Simulation summary

r2SCAN+U gives Ca2 Cu1 O3 [Immm] a cell volume per atom of 12.4 Å³/atom. In the lab, it shows a volume of 12.56 Å³/atom (diffraction).

DFT (r2SCAN) predicts that In2 N3 Y1 [Pmn2₁] has a calculated smallest direct gap of 0.10 eV.

r2SCAN+rVV10 predicts that As1 Ir1 O5 [P2₁2₁2] has a cell volume per atom of 10.2 Å³/atom.

DFT (r2SCAN) predicts that Al4 Ge3 [P4̄] has a net spin moment of 0.00 Bohr magnetons per atom.

r2SCAN+rVV10 gives La1 P3 Y2 [P2₁/m] a calculated energy gap of 0.00 eV.

r2SCAN+rVV10 gives AlRhS3 [P21/m] a calculated energy gap of 1.01 eV.

DFT (r2SCAN) gives Sr4SnRuO8 [P4/mmm] a formation energy from the elements of -2.48 eV per atom.

r2SCAN+rVV10 gives In1 O3 Sb1 [Pnma] a density of 6.62 g/cm3, an E_hull (compound itself excluded from the hull) of 63 meV per atom and a cohesion energy of 4.42 eV per atom.